At the GGA-PBEsol level, BaCu2O2 in I4_1/amd shows a volume of 16 Å³ per atom. In the lab, it shows a volume of 16.48 Å³/atom (diffraction).
According to r²SCAN, potassium hexaiodorhenate in P2_1/c has a volume of 41 Å³ per atom. As measured, K2ReI6 (Pc) has a volume of 38.75 Å³/atom (295 K, diffraction).
At the r²SCAN level, Li4In in R-3m shows a volume of 18 Å³ per atom.
According to r²SCAN, tin selenohypodiphosphate in P2_1/c has a volume of 27 Å³ per atom. Measurements on it find a volume of 25.25 Å³/atom (diffraction).
At the r²SCAN+rVV10 level, K2NiOsO6 in Fm-3m shows a volume of 12 Å³ per atom.
At the r²SCAN level, K2PdO2 in Immm shows a volume of 16 Å³ per atom.
At the r²SCAN level, MnFeS2 in P-4m2 shows a volume of 20 Å³ per atom.
At the r²SCAN+rVV10 level, Y2Se3 in Immm shows a volume of 29 Å³ per atom.